Calculated properties

[BLYP+D3(BJ)] Mg2SnSe4 (I-42m, #121): ΘD (elastic) = 215.0 K
[DFT-HSE06] Fe2Mn (C2/m, #12), -1.5% strain applied along the [010] axis: electronic DOS in a window of about ±0.4 eV centered on the Fermi energy = 0.374 states/eV per atom, largest local magnetic moment (spin contribution) = 3.400 μB
[HSEsol] Ca4CoNi3Ga8 (Cm): electronic DOS in a window of about ±0.4 eV centered on the Fermi energy = 0.396 states/eV per atom
[DFT-r2SCAN] C14H24Si2 (C2/m, #12): calculated smallest direct gap = 4.994 eV
[vdW-DF-C09] K3GaH2F4 (C2/m, #12) (remark: doubtful: it includes the strain energy of another functional's geometry): E_f = -2.15 eV/atom
[DFT-HSE06] Ba2ZnSn (Imm2, #44): E_f = -0.42 eV/atom
[PET-OMat-S (machine-learned potential)] WMo3 (P21/m, #11) (remark: without LO-TO splitting): highest-frequency Γ mode without LO–TO splitting = 281 cm⁻¹
[DFT-PBEsol] Ag2BiGaSe4 (C2/m, #12): E_f = -0.26 eV/atom
[r2SCAN+rVV10] Sc2CuGaO5 (P3m1, #156): E_f = -2.56 eV/atom
[HSE06+D3] GaSCl (Amm2), -0.75% biaxial strain in the (001) plane: calculated smallest direct gap = 4.242 eV, direction-averaged hole mass mh (harmonic mean) = 1.827 mₑ, E_strain = 1.331 meV per atom, average in-plane stress (tensile positive) = -0.510 GPa
[DFT-PBEsol] Sr2RhAl (R3m, #160): ΘD (elastic) = 154.4 K
[HSE06@PBE] rubidium chloride (Fm-3m, #225), at the lattice parameters of KCl: calculated bandgap = 6.82 eV; vs measured: unstrained RbCl (rock salt, Fm-3m): band gap 8.5 eV (mostly low-temperature values)
[DFT-r2SCAN] GaB4As3PSb (P1, #1), at a pressure of 6 GPa: atomic volume = 14.9 Å^3/atom
[PET-OMAD-S (machine-learned potential)] Al2PAs (R3m, #160) (remark: without LO-TO splitting): highest-frequency Γ mode without LO–TO splitting = 413 cm⁻¹
[revPBE0] Ga2Al3As4Sb (Imm2, #44): calculated smallest direct gap = 2.278 eV
[DFT-PBEsol] Ti5Ga2C3 (R-3m): calculated bandgap = 0.00 eV
[MACE-MPA-0 (machine-learned potential)] Sr6AgIn (I4/mmm, #139), uniaxial strain ∥ [110]: +1.5%, transverse dimensions constant: E_strain = 0.948 meV per atom, uniaxial tensile stress (negative in compression) = 0.457 GPa
[DFT-HSE06] Ca2FeCuO4 (C2/m, #12), at a pressure of 4.5 GPa (remark: doubtful): magnetic moment per atom = 0.00 μ_B/atom
[DFT-PBEsol] TiNiCo2 (P4/mmm), at 5 GPa: electronic DOS in a window of about ±0.2 eV centered on the Fermi energy = 0.984 states/eV per atom, ⟨vF⟩ = 2.369 10⁵ m/s, spin polarisation near the Fermi level = -40.77 %, largest local magnetic moment (spin contribution) = 0.817 μB, spin-orbit-induced magnetic anisotropy energy (positive for an easy axis) = 0.019 meV per atom, magnetocrystalline anisotropy energy density (positive for an easy axis) = 0.277 MJ/m³
[PET-OMAD-S (machine-learned potential)] In4BiS3 (I4/mmm, #139): atomic volume = 23.9 Å^3/atom
[SevenNet-l3i5 (machine-learned potential)] Y2CoPt (P4/mmm, #123): E_f = -0.67 eV/atom
[DFT (LDA)] filled β-cristobalite-type CsTaN2: median optical excitation energy = 4.521 eV, Poisson's ratio νH in the Hill approximation = 0.373, polycrystalline longitudinal sound velocity = 4.874 km/s, S-wave velocity of the polycrystalline material = 2.194 km/s, ΘD (elastic) = 265.1 K
[DFT-HSE06] In2GaAlSe4 (I-4, #82), at the lattice parameters of In2GaAlS4: ⟨dNN⟩ = 2.515 Å, ⟨d⟩ from the Se site to its 2 NNs = 2.357 Å
[DFT-PBEsol] B19 TiAu martensite, -0.75% strain applied along the [010] axis: atomic volume = 16.2 Å^3/atom; vs measured: unstrained TiAu (Pm-3m): volume 17.23 Å³/atom (diffraction)
[DFT-r2SCAN] AuCu3 (I4/mmm, #139), uniaxial strain ∥ [001]: +4.5%, transverse dimensions constant (remark: doubtful): E_strain = 14.03 meV per atom
[HSE06+D3(BJ)] C4H5BrN2O (P-1, #2), at a pressure of 1 GPa: calculated bandgap = 5.04 eV
[HSE12] Mg3Pd4Ga2 (P-3m1, #164), +1.2% (0001) biaxial strain: calculated bandgap = 0.00 eV
[HSEsol] SRO (P21/m, #11) (remark: without LO-TO splitting): highest-frequency Γ mode without LO–TO splitting = 770 cm⁻¹
[DFT-HSE06] VCoGe (P42/mmc, #131): calculated bandgap = 0.54 eV
[DFT-PBEsol] CePt2Zn3 (P6/mmm), -1% biaxial strain in the (0001) plane: a-axis length = 5.210 Å, cell length c = 4.322 Å, D_calc = 11.87 g/cm3, ⟨dNN⟩ = 2.682 Å, shortest Zn–X distance (X in the first shell) = 2.605 Å, longest Zn–neighbour distance in the first coordination sphere = 2.633 Å
[PBE0] MgHg3S2Se2 (R3m, #160), at the lattice parameters of MgCd3S2Se2: calculated bandgap = 1.12 eV
[HSEsol] SnSi3 (Pmmn, #59): calculated bandgap = 0.74 eV